Simulation summary

Compound  Symmetry  System  expt.  Theory  Remark  Result
HfZrS3Se  Pm  -1% uniaxial strain along [001]  -  PET-OMat-S+D3(BJ) (machine-learned potential)  without LO-TO splitting  ω_max(Γ) 320 cm⁻¹
vacancy-ordered double perovskite Rb2PtCl6  Fm-3m  -  volume 26.82 Å³/atom (diffraction)  rev-vdW-DF2  -  volume 27 Å^3/atom
tetragonal Ga1 Ru2 W1  P4/mmm, tetragonal  -  -  PET-OMat-S (machine-learned potential)  -  ΔHf -0.2 eV per atom
tetragonal Bi1 Hf2  I4/mmm, tetragonal  -  -  rMS-RPBEl  -  density of states N(E) averaged over approximately EF ± 0.2 eV 0.827 states/eV per atom
orthorhombic Sc1 Zn2  Cmmm, orthorhombic  -  -  LDA  doubtful: it includes the strain energy of another functional's geometry  ΔHf -0.4 eV per atom
hexagonal ZnS (zinc(II) sulfide)  P6_3mc, hexagonal  ε_[1-100] = +0.5%, uniaxial  unstrained ZnS (16-layer polytype, P63mc): volume 19.78 Å³/atom (diffraction)  PET-OMAD-S (machine-learned potential)  -  volume 19 Å^3/atom
orthorhombic Ca1 Se4 Te1 Zn4  Imm2, orthorhombic  -  -  r²SCAN  -  total (electronic + ionic) dielectric constant 10
trigonal Se1 Te5 Zn6  P3m1, trigonal  -  -  PBEsol  without LO-TO splitting  ω_max(Γ) 221 cm⁻¹
VSn2S3Se3  R3  +2.4% biaxial strain in the (0001) plane, other dimensions held  -  optB86b-vdW  -  calculated bandgap 0.0 eV
cubic Cu1 Mg1 P1  F-43m, cubic  -  -  OFR2  -  volume 16 Å^3/atom
trigonal O6 Ru1 Sr1 Te1  P312, trigonal  ε_[0001] = -1.6%, uniaxial  -  r²SCAN  -  volume 14 Å^3/atom
tetragonal Al1 Ba1 Mg1 Sn2  I-4m2, tetragonal  under +0.75% shear between [001] and [100]  -  r²SCAN  -  avg. NN distance rNN 3.028 Å; minimum first-shell distance around Mg 2.870 Å; distance from Mg to its farthest first-shell neighbor 2.878 Å